First-principles data

| formula | symmetry | observed | theory | remark | result |
|---|---|---|---|---|---|
| B33 PtHf | - | - | r2SCAN+D4 | - | lattice parameter a 3.371 Å; b 10.302 Å; length of lattice vector c 4.273 Å |
| hcp elemental cadmium | - | a = 2.96 Å (hexagonal close packing) | MS2 | - | lattice parameter a 2.945 Å; length of lattice vector c 5.567 Å |
| Gd5Si3 | P6_3/mcm, hexagonal | a = 8.51 Å | GGA-PBEsol | - | lattice parameter a 8.486 Å; length of lattice vector c 6.280 Å |
| cubic V4GaS8 | - | a = 9.661 Å (diffraction) | PBE0 | - | lattice parameter a 9.881 Å |
| CsCl-type TlBr | Pm-3m | a = 3.97 Å (cubic) | r2SCAN-L | - | lattice parameter a 4.007 Å |
| NaGe3P3 | Pmc21 | a = 3.628, b = 8.407, c = 10.332 Å (93 K, diffraction, on the paper's own axes) | B3LYP | - | lattice parameter a 3.685 Å; b 8.547 Å; length of lattice vector c 10.781 Å |
| perrhenic anhydride | P2_12_12_1, orthorhombic | a = 5.448, b = 12.508, c = 15.196 Å (diffraction, on the paper's own axes) | DFT-LDA | - | lattice parameter a 5.223 Å; b 12.036 Å; length of lattice vector c 15.013 Å |
| distorted inverse spinel lithium copper vanadate | - | a = 5.648, b = 5.786, c = 8.694 Å (single crystal, 1.6 K, single-crystal neutron diffraction, on the paper's own axes) | r2SCAN+D4 | - | lattice parameter a 5.630 Å; b 5.728 Å; length of lattice vector c 8.695 Å |
| RbY(TeO3)2 | Pnma | a = 13.728, b = 6.041, c = 8.632 Å (298 K, diffraction, on the paper's own axes) | PBE+D3 | - | lattice parameter a 13.630 Å; b 6.101 Å; length of lattice vector c 8.643 Å |
| CrB-type yttrium monosilicide | Cmcm, orthorhombic | a = 4.25 Å (on the paper's own axes) | r2SCAN+D3 | - | lattice parameter a 4.265 Å; b 10.507 Å; length of lattice vector c 3.821 Å |
| ZnNa2Ge2S6 | Cc, monoclinic | - | BLYP | it relaxed far from the starting structure | lattice parameter a 7.585 Å; b 12.816 Å; length of lattice vector c 12.223 Å; lattice angle β 104.23 degrees |
| magnetite (triiron tetraoxide) | - | a = 8.394 Å (magnetite, inverse spinel, Fe:O ratio 0.750) | BEEF-vdW | - | lattice parameter a 8.451 Å |
| MgTe2O5 | Pbcn, orthorhombic | a = 7.239, b = 10.658, c = 5.988 Å (295 K, diffraction, on the paper's own axes) | PBE+D3 | - | lattice parameter a 7.309 Å; b 10.693 Å; length of lattice vector c 5.976 Å |
| NaCl-type argentous fluoride | - | a = 4.93 Å (NaCl type) | optB86b-vdW | - | lattice parameter a 4.942 Å |
| antifluorite dipotassium telluride | - | a = 8.15 Å (fluorite, X-ray diffraction) | r2SCAN meta-GGA | - | lattice parameter a 8.189 Å |
| antimony sulfide bromide | Pnma, orthorhombic | a = 8.26, b = 3.97, c = 9.79 Å (diffraction, on the paper's own axes) | HSE06 hybrid DFT | - | lattice parameter a 8.562 Å; b 3.961 Å; length of lattice vector c 10.553 Å |
| iron(II) pyroborate | P-1, triclinic | a = 3.239, b = 6.168, c = 9.387 Å (single crystal, single-crystal X-ray diffraction, on the paper's own axes) | optB88-vdW | - | lattice parameter a 3.126 Å; b 6.482 Å; length of lattice vector c 8.899 Å; unit-cell parameter α 102.71 degrees; lattice angle β 88.05 degrees; γ 94.62 degrees |
| Pt3Ho | Pm-3m, cubic | a = 4.058 Å (ordered Cu3Au type) | LAK | - | lattice parameter a 4.145 Å |
| hexagonal lanthanum tribromide | - | a = 7.971, c = 4.522 Å | r2SCAN+D4 | - | lattice parameter a 8.008 Å; length of lattice vector c 4.512 Å |
| Ag | Fm-3m | a = 4.086 Å (fcc, 298 K) | vdW-DF-cx | - | lattice parameter a 4.065 Å |
| C11b tungsten silicide | - | a = 3.211, c = 7.868 Å (C11) | r2SCAN+D3 | - | lattice parameter a 3.195 Å; length of lattice vector c 7.773 Å |
| V4Ba3O13 | C2/c, monoclinic | a = 16.107, b = 8.949, c = 10.171 Å (powder XRD, on the paper's own axes) | GGA-PBEsol | - | lattice parameter a 15.774 Å; b 8.808 Å; length of lattice vector c 10.196 Å; lattice angle β 110.36 degrees |
| orthorhombic lead hafnium oxide | Pbam, orthorhombic | a = 5.84, b = 11.7, c = 8.19 Å (single crystal, 295 K, single-crystal X-ray diffraction, on the paper's own axes) | revTPSS | - | lattice parameter a 5.857 Å; b 11.742 Å; length of lattice vector c 8.189 Å |
| spinel cadmium iron oxide | - | a = 8.748 Å (spinel) | rev-vdW-DF2 | - | lattice parameter a 8.713 Å |
| alpha-quartz GeO2 | P3121 | a = 4.987, c = 5.652 Å (alpha-quartz type, 300 K, diffraction) | rev-vdW-DF2 | - | lattice parameter a 4.977 Å; length of lattice vector c 5.713 Å |
| Au2Sc | I4/mmm, tetragonal | a = 3.508, c = 8.725 Å (MoSi2 type) | r2SCAN meta-GGA | - | lattice parameter a 3.541 Å; length of lattice vector c 8.755 Å |
| yttrium indate | P6_3cm, hexagonal | a = 6.26, c = 12.249 Å (hexagonal YMnO3 type) | HSEsol | - | lattice parameter a 6.230 Å; length of lattice vector c 12.146 Å |
| platinum(IV) selenide | P-3m1, trigonal | a = 3.724, c = 5.062 Å (trigonal, C6) | r2SCANh | - | lattice parameter a 3.700 Å; length of lattice vector c 5.917 Å |
| L21 SnHfNi2 | - | a = 6.237 Å (AlCu2Mn type, powder) | vdW-DF-cx | - | lattice parameter a 6.207 Å |
| sulvanite copper niobium selenide | P-43m, cubic | a = 5.654 Å (powder) | HSE06 hybrid DFT | - | lattice parameter a 5.741 Å |
| pyrite-type rhodium diselenide | - | a = 5.964 Å (C2) | vdW-DF-cx | - | lattice parameter a 6.019 Å |
| hexagonal niobium disilicide | - | a = 4.79, c = 6.58 Å (C40) | SCAN | - | lattice parameter a 4.794 Å; length of lattice vector c 6.562 Å |